## Co2PdFe9 in P4/mmm
DFT (PBEsol) results
volume: 11.5 Å³/atom

## Te2Se in R3m
DFT-LDA results
volume: 28.5 Å³/atom

## Sc4TeS2 in Cmcm, under biaxial strain of +1% in the (010) plane
DFT (PBEsol) results
volume: 19.9 Å³/atom

## K6AsBi in P-6m2, -0.5% biaxial strain in the (10-10) plane
SevenNet-l3i5 (machine-learned potential) results
volume: 42.6 Å³/atom

## NaTiTa2O6 in Fm-3m
MACE-MPA-0 (machine-learned potential) results
volume: 12.7 Å³/atom

## SrSiF6 in R-3
DFT (PBEsol) results
volume: 14.6 Å³/atom

## ordered Ba0.5Ca0.5Pb2 in Pnma, under biaxial strain of +4.5% in the (010) plane
PET-OMat-S (machine-learned potential) results
volume: 36.7 Å³/atom

## BePb3S2Se2 in R3m
PET-OMAD-S (machine-learned potential) results
volume: 28.3 Å³/atom

## Co2Pt2Ni3Al7 in P4/mmm, under biaxial strain of +2% in the (001) plane
hybrid DFT (HSE06) results
remark: doubtful
volume: 12.4 Å³/atom

## BaCuPO4 in I-4
DFT (r2SCAN) results
volume: 16.5 Å³/atom

## Ag9Cu in C2/m, +1% uniaxial strain along [001]
DFT (r2SCAN) results
volume: 16.8 Å³/atom

## Ca3Ni8In in R3m, at 20 GPa
SG4 results
volume: 12.6 Å³/atom

## AgAlTe2 in Pna21
DFT (r2SCAN) results
volume: 30.8 Å³/atom
observed: AgAlTe2 (I-42d): volume = 29.31 Å³/atom (diffraction)

## NbRh2Cu3Al2 in P3m1
DFT (r2SCAN) results
volume: 14.4 Å³/atom

## Hf5AlRh4 in P4/mmm
DFT (r2SCAN) results
volume: 17.4 Å³/atom

## HgMg2Te3 in Imm2
SG4 results
volume: 33.7 Å³/atom

## tetragonal Zn3P2, +1.2% uniaxial deformation along [001]
DFT (r2SCAN) results
volume: 18.3 Å³/atom
observed: unstrained Zn3P2 (P42/nmc): volume = 18.59 Å³/atom (diffraction)

## Ti2P in Pnma
DFT (r2SCAN) results
volume: 14.7 Å³/atom
observed: Ti2P (P-62m): volume = 14.75 Å³/atom (diffraction)

## LiCa2AgCl6 in R3, under biaxial strain of +1% in the (0001) plane
AM05 results
volume: 24.7 Å³/atom

## ZrMo2Se8 in C2/m
rev-vdW-DF2 results
volume: 25.5 Å³/atom

## PbCd3S4 in Pm
PET-OMAD-S+D3(BJ) (machine-learned potential) results
volume: 25.0 Å³/atom

## 1T-TiTe2, +1% uniaxial deformation along [11-20]
vdW-DF2 results
volume: 31.4 Å³/atom
observed: unstrained TiTe2 (P-3m1): volume = 26.76 Å³/atom (diffraction)

## CuIn5 in P4/mmm, under biaxial strain of -1.5% in the (100) plane
PET-MAD-S 1.6 (machine-learned potential) results
volume: 22.7 Å³/atom

## Nb3Co2Rh in Cm
optPBE-vdW results
volume: 14.8 Å³/atom